How well do first-principles methods describe C6H2Cl2O4 (P21/c)?

Volume: experiment: 12.31 Å³/atom (100 K, diffraction) | calculated: PBEsol+D3(BJ) 11.11 Å³/atom; HSE06+D3 12.72 Å³/atom; HSE06+D3(BJ) 12.54 Å³/atom; rVV10 12.1 Å³/atom; PET-OMat-S+D3(BJ) (machine-learned potential) 12.29 Å³/atom; r2SCAN+D3(BJ) 12.14 Å³/atom; r2SCAN+D4 12.21 Å³/atom